Computed values

CdPbSeTe (P3m1), at 1.5 GPa
functional: vdW-DF3-opt1
mean atomic volume: 31.5 Å^3/atom

Ba2AlInO5 (Fmm2, orthorhombic)
functional: r2SCAN+D3(BJ)
formation energy per atom: -2.71 eV per atom

NaAlPH (P6_3mc, hexagonal)
functional: HSE06
remark: without LO-TO splitting
ω_max(Γ): 1665 cm⁻¹

KGaO2 (I-42d)
functional: PBEsol
directionally averaged hole effective mass (harmonic mean): 2.026 m₀
shear modulus (VRH average): 28.44 GPa
Young's modulus E in the Hill approximation: 74.62 GPa
elastic stiffness constant C11: 148.5 GPa
elastic stiffness constant C12: 44.18 GPa

Ga5As4Sb (I-4m2)
functional: r2SCAN0
mean atomic volume: 23.5 Å^3/atom

B-V2O5 (C2/c)
functional: sX-LDA
calculated band-gap energy: 2.57 eV
measured: V2O5 (Pmmn): optical gap 2.31 eV (powder, diffuse reflectance)

CaZn2Al (R-3m, rhombohedral)
functional: PBEsol
lowest optical-branch frequency at the BZ center (negative for an imaginary mode): 83.58 cm⁻¹
phonon resistivity ρ_ph perpendicular to c at T = 300 K: 16.30 uOhm cm
ρ_c (phonon-limited, 300 K): 36.17 uOhm cm
λ_e-ph: 0.633
electron mean free path λ (300 K): 5.941 nm

ordered K0.5Li0.5AlSi (P4mm, tetragonal)
functional: MACE-MPA-0 (machine-learned potential)
remark: without LO-TO splitting
ω_max(Γ): 303 cm⁻¹

NbOsSb (F-43m, cubic)
functional: PBEsol
shear modulus (VRH average): 75.39 GPa
Young's modulus E in the Hill approximation: 200.7 GPa
elastic stiffness constant C11: 296.0 GPa
elastic stiffness constant C12: 148.8 GPa
elastic stiffness constant C44: 76.59 GPa

MgPt3O6 (Cmmm, orthorhombic)
functional: PBEsol
incompressibility: 210 GPa

ZnHfN2 (I4_1/amd, tetragonal)
functional: AM05
calculated band-gap energy: 0.98 eV

Pt2Ag2Zn (I4/mmm, tetragonal)
functional: PBEsol
remark: without LO-TO splitting
ω_max(Γ): 223 cm⁻¹